First-principles data

Within r2SCAN+rVV10, Li6Ca2Ir6As7 [P-6] is found to have an atomic volume of 15.7 Å3/atom.
Within HSEsol, Li6Sn8SbBr24 [C2/c] is found to have an atomic volume of 31.7 Å3/atom.
La3Ga5GeO14 [P321] was studied in DFT (r2SCAN), where its atomic volume equals 13.0 Å3/atom.
Experiment gives TiNi3 (P63/mmc) a volume of 11.67 Å³/atom (diffraction). Within DFT (r2SCAN), L12 TiNi3 is found to have an atomic volume of 11.4 Å3/atom.
In the lab, Bi2WO6 (Pca21) shows a volume of 13.55 Å³/atom (diffraction). Within HSEsol, Bi2WO6 [Pca21] is found to have an atomic volume of 13.5 Å3/atom.
Within DFT (r2SCAN), CuCdAlS3 [Cm] is found to have an atomic volume of 20.5 Å3/atom.
Within r2SCAN+rVV10, In2SeS2 [Cm] is found to have an atomic volume of 23.6 Å3/atom.
Within DFT (PBEsol), Tl2HgCdInTa3O14 [C2/c] is found to have an atomic volume of 13.0 Å3/atom.
Within HSEsol, Mg11Cd6SnSe6S12 [P1] is found to have an atomic volume of 24.5 Å3/atom.
Experimentally, CuAl2O4 (Fd-3m) has a volume of 9.40 Å³/atom (diffraction). Within r2SCAN+U, CuAl2O4 [P4122] is found to have an atomic volume of 9.4 Å3/atom.
La11Rh4In9 [Cmmm] was studied in DFT (r2SCAN), where its atomic volume equals 27.8 Å3/atom.
Within DFT (r2SCAN), Ba3O2(O2) [I4/mmm] is found to have an atomic volume of 19.7 Å3/atom.
As measured, NaCuO2 (C2/m) has a volume of 11.44 Å³/atom (diffraction). Within r2SCAN+U+rVV10, NaCuO2 [P2_1/c] is found to have an atomic volume of 10.8 Å3/atom.
Within r2SCAN+rVV10, KSrCa3Co8GaGe7 [I4mm] is found to have an atomic volume of 18.5 Å3/atom.
Ta4SbS [P4mm] was studied in DFT (r2SCAN), where its atomic volume equals 18.5 Å3/atom.
When Na2SO4 (Fddd) is measured, the volume is 12.67 Å³/atom (diffraction). Within r2SCAN+rVV10, Na2SO4-V is found to have an atomic volume of 12.1 Å3/atom.
Within hybrid DFT (HSE06), Ba2ZrSe2S2 [I4/mmm] is found to have an atomic volume of 29.1 Å3/atom.
Within r2SCAN+rVV10, La3SnO [Pm-3m] is found to have an atomic volume of 25.5 Å3/atom.
Ir4Cu [P-3m1] was studied in DFT (r2SCAN), where its atomic volume equals 13.8 Å3/atom.
SrW2O7 [P-1] was studied in DFT (r2SCAN), where its atomic volume equals 14.1 Å3/atom.
Within r2SCAN+rVV10, Rb2Nb25Sb6Te4I2 [P-4m2] is found to have an atomic volume of 23.2 Å3/atom.
ScHf2Ge4VSe12 [P312] was studied in r2SCAN+rVV10, where its atomic volume equals 24.9 Å3/atom.
YNiO3 [P21/c] was studied in r2SCAN+U, where its atomic volume equals 10.6 Å3/atom.
Ca2YAgAsBr5 [P-3m1] was studied in r2SCAN+rVV10, where its atomic volume equals 29.5 Å3/atom.
Within r2SCAN+rVV10, CuAlTe2 [I-42d] is found to have an atomic volume of 27.1 Å3/atom.
Within DFT (r2SCAN), Ti2MnFe [Fm-3m] is found to have an atomic volume of 14.1 Å3/atom.
Li3Zr4O2 [P-3m1] was studied in DFT (r2SCAN), where its atomic volume equals 17.7 Å3/atom.
When Gd4Si2O7S3 (I41/amd) is measured, the volume is 14.93 Å³/atom (diffraction). Within DFT (r2SCAN), Gd4Si2O7S3 [I4_1/amd] is found to have an atomic volume of 15.0 Å3/atom.
Within DFT (PBEsol), Dy2Os2Sn [C2/c] is found to have an atomic volume of 21.2 Å3/atom.
Within r2SCAN+D4, ZrAs3 [P2_1/m] (spin-paired calculation) is found to have an atomic volume of 20.0 Å3/atom.
Within DFT (r2SCAN), ZnInGaON2 [Cc] is found to have an atomic volume of 12.9 Å3/atom.
La6Ge2RuS14 [P3] was studied in r2SCANh, where its atomic volume equals 23.4 Å3/atom.